DFT results

crystal & symmetry & experiment & theory & formation energy from the elements [eV/atom] \\
\hline
Zn3Ca5 & I4/mcm, #140 & - & r2SCAN & -0.2 \\
Ba3CoC3N3 & P6_3/m, #176 & - & r2SCAN & -0.7 \\
V2TaC & Cmcm, #63 & - & r2SCAN & -0.4 \\
triiron aluminide (Fe3Al) & P6_3/mmc, #194 & Fe3Al (Fm-3m): formation enthalpy = -78 kJ/mol, or -0.202 eV/atom (assessed experimental data) & r2SCAN & -0.1 \\
CuTaS3 & Pnma & - & HSE06+D3 & -0.9 \\
Pt2NdB & P6_222, #180 & - & r2SCAN & -1.0 \\
CoMo & R-3m, #166 & - & r2SCAN & 0.1 \\
Al2Ba3P4 & C2/c, #15 & - & r2SCAN+rVV10 & -1.2 \\
ferberite (FeWO4) & P2/c & formation enthalpy = -276 kcal/mol (298 K) & HSE06 & -2.0 \\
ZnNiAs2O7 & P21/c & - & r2SCAN+U & -1.5 \\
MgCdSi2Sb4 & I-4 & - & r2SCAN & -0.1 \\
AlPd3 & Pm-3m, #221 & - & r2SCAN & -0.6 \\
Th4C2O & C2/m & - & r2SCAN & -1.1 \\
ZnZrNb2O8 & P2 & - & r2SCAN & -2.9 \\
CaNi2F6 & P-31m & - & r2SCAN & -2.9 \\
In3PS2 & Immm & - & r2SCAN & -0.5 \\